{"formula": "TmVO₃ (201)", "sg": "Pnma", "xc": "DFT (r2SCAN)", "remark": "may be polar", "surface energy per unit area [J m-2]": 1.70}
{"formula": "CaCd₂Sb₂", "sg": "P3̄m1", "xc": "AFQMC on the volume (against r2SCAN+rVV10)", "relative change in cell volume on going from DFT to auxiliary-field QMC [%]": -0.9}
{"formula": "Sr₄Nb₄O₁₁ (113)", "sg": "P4/mmm", "xc": "DFT (r2SCAN)", "surface energy per unit area [J m-2]": 1.21}
{"formula": "strontium dicarbide-I", "experimental value": "volume 19.09 Å³/atom (diffraction)", "xc": "DFT (r2SCAN)", "cell volume per atom [Å³ per atom]": 19.1}